DFT results

We ran DFT-r2SCAN on LaMg2Ga2 [I4/mmm] and found that its atomic volume is 22.9 Å³/atom.

We ran DFT-r2SCAN on LaMn3N [Pm-3m] and found that its atomic volume is 15.3 Å³/atom.

We ran r2SCAN+D4 on triclinic ISbSe$_{7}$ [P-1] and found that its atomic volume is 31.3 Å³/atom.

We ran r2SCAN+rVV10 on monoclinic Ba(OH)$_{2}$·H$_{2}$O [Cm] and found that its atomic volume is 10.0 Å³/atom.

We ran r2SCAN+rVV10 on orthorhombic CdMnSe$_{2}$ [Pna2$_{1}$] and found that its atomic volume is 26.4 Å³/atom.

When NiCoO3 [R3] is calculated with DFT-HSE06, the atomic volume is 8.7 Å³/atom.

We ran DFT-r2SCAN on cubic In$_{2}$Na [F-43m] and found that its atomic volume is 28.6 Å³/atom.

We ran DFT-r2SCAN on orthorhombic Cs$_{7}$NaPPd [Cmcm] and found that its atomic volume is 86.3 Å³/atom.

When Ba2YBiO6 [C2/m] is calculated with DFT-PBE, the atomic volume is 16.2 Å³/atom. When Ba2YBiO6 (Fm-3m) is measured, the volume is 15.73 Å³/atom (diffraction).

We ran r2SCAN+rVV10 on orthorhombic Br$_{4}$Cs$_{4}$PbS [Pmm2] and found that its atomic volume is 36.4 Å³/atom.

We ran DFT-r2SCAN on CaTiSiO5 [C2/c] and found that its atomic volume is 11.5 Å³/atom. Measurements on it find a volume of 11.45 Å³/atom (diffraction).

We ran DFT-PBE on tetragonal CoMg$_{2}$ [I4/mcm] and found that its atomic volume is 17.3 Å³/atom.